Simulation summary

PBEsol run on Au2As (Fd-3m) finished: theoretical band gap Eg = 0.0 eV
PBE run on In2GaAlO6 (R3) finished: lattice constant a = 5.257 Å, c-axis length = 13.78 Å, ρ = 6.377 g/cm³, mean nearest-neighbour distance = 1.974 Å, minimum first-shell distance around Ga = 1.965 Å, longest Ga bond length in the first coordination shell = 2.135 Å
r2SCAN run on MnSe (P63/mmc), at p = 16 GPa (remark: not the ground state; doubtful: it relaxed to a cell whose proportions differ from the given one's by over 8%) finished: net spin moment = 2.3 μB/atom
PBEsol run on Ga6N3P2As (P3m1), +2.4% biaxial (0001) strain at constant perpendicular cell length finished: density of states N(E) averaged over approximately EF ± 0.4 eV = 0.080 states/eV per atom, strain energy per atom = 12.89 meV/atom, mean in-plane stress σ∥ (positive = tensile) = 5.251 GPa
PBEsol run on ordered Ga0.5Al1.5O3 (Pm), +2.4% (001) biaxial strain finished: strain energy per atom = 16.28 meV/atom, mean in-plane stress σ∥ (positive = tensile) = 11.24 GPa
PBE run on NiY2SiS6 (P4/mmm) finished: density of states N(E) averaged over approximately EF ± 0.2 eV = 0.368 states/eV per atom
r2SCAN run on K3BiCl6 (Fm-3m) finished: cell volume per atom = 35 Å³ per atom
PBE run on RuRh2CoAl4 (P4mm), -0.75% biaxial strain in the (001) plane finished: cell volume per atom = 13 Å³ per atom
PBE run on FeNi3 (I4/mmm), +1.5% axial strain along [110] at fixed cross-section finished: net spin moment = 1.1 μB/atom [expt.: unstrained FeNi3 (Cu3Au type, Pm-3m): saturation moment per atom 1.2 μB (ordered, approximate)]
r2SCAN run on MnZnSe2 (P3m1) finished: theoretical band gap Eg = 1.0 eV
PBEsol run on Fe5Mn (P-3m1), +1.5% (0001) biaxial strain finished: net spin moment = 1.9 μB/atom
PET-OMat-S (machine-learned potential) run on Sc2Sn2Se5 (Cm) finished: cell volume per atom = 27 Å³ per atom
PW91 run on AlCdCaSi2 (P3m1) finished: theoretical band gap Eg = 0.0 eV
r2SCAN run on B2O3 (R-3c), +3% (0001) biaxial strain (remark: doubtful) finished: harmonic average of the effective mass of holes over crystal directions = 2.018 m0
PBE run on PtRb2Cl4 (P4/mmm), +3% axial strain along [110] at fixed cross-section finished: theoretical band gap Eg = 1.9 eV
r2SCAN run on AlVO3 (R3c), FM state finished: net spin moment = 0.4 μB/atom
PBE run on TiSiC2 (P63mc) finished: cell volume per atom = 12 Å³ per atom
PBEsol run on AlAgS2 (P3m1) (remark: without LO-TO splitting) finished: highest Γ-point phonon frequency = 445 1/cm
r2SCAN run on PbInTe (R-3m), at p = 6 GPa finished: density of states N(E) averaged over approximately EF ± 0.2 eV = 0.330 states/eV per atom
r2SCAN run on V3Tl3Mn2O14 (P31m) finished: largest local magnetic moment (spin contribution) = 1.630 μB
PBEsol run on Cd2Li2NP (R3m), +1.5% shear deformation between [0001] and [11-20] finished: density of states N(E) averaged over approximately EF ± 0.2 eV = 0.056 states/eV per atom, strain energy per atom = 0.466 meV/atom, shearing stress = 0.640 GPa
PBEsol run on ordered In0.25Ga0.25Al0.5N (Cm) finished: cell volume per atom = 12 Å³ per atom
PBE+D3 run on ordered In0.5Ga0.25Al0.25P (Pm) (remark: doubtful: it includes the strain energy of another functional's geometry) finished: enthalpy of formation = -0.7 eV per atom
PBE run on Mo (Im-3m) finished: density of states N(E) averaged over approximately EF ± 0.2 eV = 0.628 states/eV per atom, mean carrier speed at the Fermi energy = 7.729 10⁵ m/s, G_VRH = 117.0 GPa, aggregate Young's modulus Y (VRH) = 305.2 GPa, elastic stiffness coefficient c11 = 459.1 GPa, elastic stiffness coefficient c12 = 159.7 GPa [expt.: shear modulus 120 GPa (polycrystal, arc-cast), Young's modulus 331 GPa (298 K), C11 462 GPa (single crystal, 300 K), C12 172.4 GPa (single crystal, 298 K, adiabatic)]